First-principles data

triclinic C4H10Br2CuN10 [P-1], under 8 GPa pressure by r2SCAN+rVV10 => volume per atom 8.5 Å³/atom [experiment: C4H10Br2CuN10 (P-1) at ambient pressure: volume 11.06 Å³/atom (295 K, diffraction)]